Simulation summary

| compound | space group | system | method | remark | result | lab value |
|---|---|---|---|---|---|---|
| IrHgIn3 | Pm-3m | - | r²SCAN | - | V/N 27.6 A^3/atom | - |
| Sn3Se4 (tin selenide) | R-3m | - | PBEsol | - | logarithmic average phonon frequency ω_log 8.7 meV; λL (clean limit) 79 nm; clean-limit coherence length 312 nm; relative spread of the superconducting gap Δk across the Fermi surface 50 %; λep⟨(ħω)²⟩ 77 meV² | - |
| TiGeO4 | Cmmm | - | a learned potential, quasi-harmonic to first order, on a structure that the potential relaxed and DFT didn't | - | average linear thermal expansion coefficient at 300 K (machine-learning potential) 6.3 10⁻⁶/K; mean linear thermal expansion coefficient from 300 to 1000 K predicted by a machine-learning potential 7.8 10⁻⁶/K; thermodynamic Grüneisen parameter at 300 K computed with a machine-learned interatomic potential 1.50; thermal pressure coefficient αK_T at 300 K (MLIP) 4.48 MPa/K; a-axis CTE at 300 K (MLIP) 9.1 10⁻⁶/K; MLIP-predicted axial thermal expansion coefficient αb at 300 K 5.1 10⁻⁶/K | - |
| MgFe3Cr8O16 (magnesium iron chromium oxide) | P-4m2 | - | r2SCAN+U | the magnetic order is undecided | largest atom-resolved magnetic moment 3.32 μB; Js 0.00 T | - |
| SrLaGa3 | Cmcm | spin-orbit: if heavy | anisotropic Eliashberg theory in r2SCAN | - | anisotropic Eliashberg Tc (r2SCAN, with any spin-orbit correction) 2.5 K | - |
| SrZnGa intermetallic | Imm2 | (121) facet | r²SCAN | - | γ_surf 0.76 J/m² | - |
| WMo2MnB4 | Imm2 | - | r²SCAN | - | largest atom-resolved magnetic moment 2.56 μB; Js 0.00 T; absolute spin polarisation at the Fermi level 0.00 %; ferromagnetic stabilization energy relative to the lowest competing magnetic order -29 meV per magnetic atom | - |
| Ga2AlN3 (gallium aluminum nitride) | Imm2 | - | r²SCAN | - | a-axis lattice thermal conductivity at 300 K (r2SCAN, phonon BTE) 149.86 W m-1 K-1; κL along b at 300 K (r2SCAN, phonon BTE) 114.26 W m-1 K-1; lattice contribution to the c-axis thermal conductivity at 300 K from Boltzmann transport theory at the r2SCAN level 116.96 W m-1 K-1; phonon MFP at 50% of cumulative κL at 300 K from the Boltzmann transport equation with r2SCAN 376.7 nm; lattice contribution to the thermal conductivity at 300 K (directional average, single isotope per element, r2SCAN + BTE) 137.05 W m-1 K-1; Γ_4ph/Γ_total of heat-carrying phonons at 300 K (r2SCAN, BTE) 2.5 % | - |
| HfTa3C2 | P3m1 | - | r²SCAN | - | density ρ 14.41 g/cm3; energy relative to competing phases 43 meV atom⁻¹; atomization energy per atom 8.24 eV/atom; electronic density of states at the Fermi level N(EF) 0.63 per eV per atom | - |
| Th2CN | R-3m | - | derived from Eliashberg theory (on r2SCAN's linear response, with PBEsol's spin-orbit correction) | - | Jd (clean limit) 127.9 MA/cm² | - |
| (11-1)-oriented Hg2Zn2TeS3 surface | C2 | - | r2SCAN+rVV10 | - | γ_surf 0.42 J/m² | - |
| Y2Ir2Si (yttrium iridium silicide) | C2/m | - | r²SCAN | - | formation energy per atom -0.96 eV/atom | - |
| GdZnGa3 intermetallic | Pm-3m | - | r2SCAN+rVV10 | - | rigidity modulus 32 GPa; modulus of elasticity in tension 84 GPa | - |
| rock-salt AgF | Fm-3m | no spin | r²SCAN | - | formation energy per atom -1.12 eV/atom | AgF (Fm-3m): formation enthalpy -205 kJ/mol, or -1.06 eV per atom (at 298 K, from a thermochemical table) |
| CoZnGa | P4/nmm | - | r²SCAN | - | V/N 12.7 A^3/atom | - |
| Be2GeSiN4 | Pc | - | HSE06 | - | computed Eg (direct) 6.11 eV | - |